First-principles data

Q: What does DFT-HSE06 give for KSnSb in P63mc?
A: The calculated VBM–CBM gap is 0.70 eV.
In the lab, KSnSb (P63mc) shows an optical gap of 0.54 eV (from a Tauc plot for an indirect gap, at an unstated temperature, by diffuse reflectance).

Q: What does DD-r2SCANH with spin-orbit coupling give for Sr2ClF3 in P-3m1?
A: The calculated VBM–CBM gap is 9.73 eV.